Computed values

| Formula | Symmetry | Method | Remark | Result | expt. |
|---|---|---|---|---|---|
| vacancy-ordered double perovskite PdRb2Cl6 | - | PBE | - | average volume per atom 29.5 A^3/atom | volume 27.69 Å³/atom (diffraction) |
| AcOCl | P4/nmm | rev-vdW-DF2 | - | net spin moment 0.00 μB per atom | - |
| tetragonal TiKCs2F6 | I4/mmm | r²SCAN | the magnetic order is undecided | net spin moment 0.10 μB per atom | - |
| GaCsS2-mC16 | C2/c | r2SCAN+rVV10 | the crystal is unstable | energy release (−ΔE) on reactive uptake of O2 4.55 eV per molecule | - |
| orthorhombic AcSbTe | Pnma | PBE | - | net spin moment 0.00 μB per atom | - |
| cubic Sn4Ir4Ca3 | I-43m | r²SCAN | - | net spin moment 0.00 μB per atom | - |
| double perovskite YSr2SbO6 | - | r2SCANh | - | average volume per atom 13.9 A^3/atom | - |
| Mo2CH | R-3m | r²SCAN | - | density 8.99 g/cc; energy above the convex hull of competing phases 38 meV per atom; E_coh 5.42 eV/atom; total DOS at the Fermi energy 0.44 per eV per atom | - |
| ZnGaSbTe | Cm | r2SCAN+rVV10 | - | average volume per atom 28.3 A^3/atom | - |
| cubic GeCF8 | F-43m | r2SCAN+D4 | - | calculated E_gap 6.91 eV | - |
| tetragonal FeK3O5 | I4/mcm | r2SCAN+U | - | average volume per atom 16.8 A^3/atom | - |
| tetragonal Co2VTi5 | P4/mmm | r²SCAN | - | net spin moment 0.63 μB per atom | - |
| monoclinic MnCoAc2O6 | C2/m | r2SCAN+U | - | site magnetic moment (max.) 2.78 Bohr magnetons; saturation magnetisation μ_0M_s 0.57 T | - |
| monoclinic W2LiBO8 | P2_1 | r²SCAN | - | formation energy -2.32 eV/atom | - |
| tetragonal Zr3O4S2 | I4/mmm | PBE | - | bulk elastic modulus 185 GPa | - |
| triclinic PdAgF6 | P-1 | PBE | - | density 4.66 g/cc; energy above the convex hull of competing phases -63 meV per atom; E_coh 2.88 eV/atom | - |